DFT results

At the r²SCAN+D3(BJ)-ATM level, LaRhSn2 [Cmcm] shows a cell volume per atom of 24.6 Å³/atom.

According to PET-OMat-S (machine-learned potential), InSbTe2 [R3m] has a cell volume per atom of 33.8 Å³/atom.

At the r²SCAN level, Pd3Cu2In [Cmmm] shows a cell volume per atom of 14.5 Å³/atom.

At the PBEsol level, Sc4SnSe3 [Cmmm] shows a cell volume per atom of 20.9 Å³/atom.

According to r²SCAN, HgZn2S3 [R3m] has a cell volume per atom of 21.6 Å³/atom.

At the PET-OMat-S (machine-learned potential) level, AgCdGaTe2Se [Cc] shows a cell volume per atom of 31.2 Å³/atom.

At the PET-MAD-S 1.6 (machine-learned potential) level, HfRe2 [P63/mmc] shows a cell volume per atom of 17.0 Å³/atom.

At the PBEsol level, Zr6MnPb2 [P-62m] shows a cell volume per atom of 21.4 Å³/atom.

At the r²SCAN level, ZrFe4Ge2 [P42/mnm] (remark: doubtful) shows a cell volume per atom of 14.2 Å³/atom.

According to PBEsol, SrAg2Te2 [I4/mmm] (remark: doubtful: it relaxed to a cell whose proportions differ from the given one's by over 8%) has a cell volume per atom of 26.5 Å³/atom.

At the OFR2 level, HfZrTi2As2 [Cmcm] shows a cell volume per atom of 17.2 Å³/atom.

According to PBEsol, Hf2TaTiV4Ge4 [Amm2] has a cell volume per atom of 15.5 Å³/atom.

At the vdW-DF-cx level, Tl2LiAgI2Cl2 [Pmm2] shows a cell volume per atom of 30.5 Å³/atom.

According to PET-MAD-S 1.6 (machine-learned potential), Rh2Al2Si [P-3m1] has a cell volume per atom of 14.7 Å³/atom.

According to r²SCAN, Pd10Au2InBi3 [Pmmm] has a cell volume per atom of 17.5 Å³/atom.

At the HISS level, HfZr2N3 [P21/m] shows a cell volume per atom of 11.7 Å³/atom.

According to PET-OMat-S (machine-learned potential), RhPtNiGa [F-43m] has a cell volume per atom of 13.7 Å³/atom.

At the PET-OMAD-S+D3(BJ) (machine-learned potential) level, ScBiTe3 [R3m] shows a cell volume per atom of 28.9 Å³/atom.

According to PBEsol, LiSn3BiTe5 [R3m] has a cell volume per atom of 30.3 Å³/atom.

At the r²SCAN level, Nb2Ru4LiIn [P4/mmm] shows a cell volume per atom of 15.1 Å³/atom.

Experiment gives SiC (R3m) a volume of 10.33 Å³/atom (diffraction). According to HSE06, 4H-carborundum [P63mc] has a cell volume per atom of 10.3 Å³/atom.

According to r²SCAN+rVV10, KHBr2 [P63/mmc] has a cell volume per atom of 35.1 Å³/atom.

At the r²SCAN level, BaLuAuTe3 [Cmcm] shows a cell volume per atom of 31.7 Å³/atom.

At the PBEsol level, Al2AsSb [Amm2] shows a cell volume per atom of 20.5 Å³/atom.

According to vdW-DF3-opt1, CsSr2SbO5 [Immm] has a cell volume per atom of 16.4 Å³/atom.

At the r²SCAN level, Pb3CdSnS5 [R3m] shows a cell volume per atom of 24.9 Å³/atom.

According to PBEsol, Ag4TeSe5 [I4/m] has a cell volume per atom of 20.9 Å³/atom.

At the r²SCAN+SOC level, Sc2SiSe [Cmcm] shows a cell volume per atom of 19.2 Å³/atom.

At the PBEsol level, Mg2Sc4Sn3Si [Amm2] shows a cell volume per atom of 21.5 Å³/atom.

At the SevenNet-0 (machine-learned potential) level, Pt2NiCuAl6 [P3m1] shows a cell volume per atom of 15.4 Å³/atom.

According to vdW-DF3-opt2, SnTeS [P42mc] has a cell volume per atom of 30.4 Å³/atom.

According to PBEsol, SrCa3Cu2Sb2 [P-4m2] has a cell volume per atom of 25.7 Å³/atom.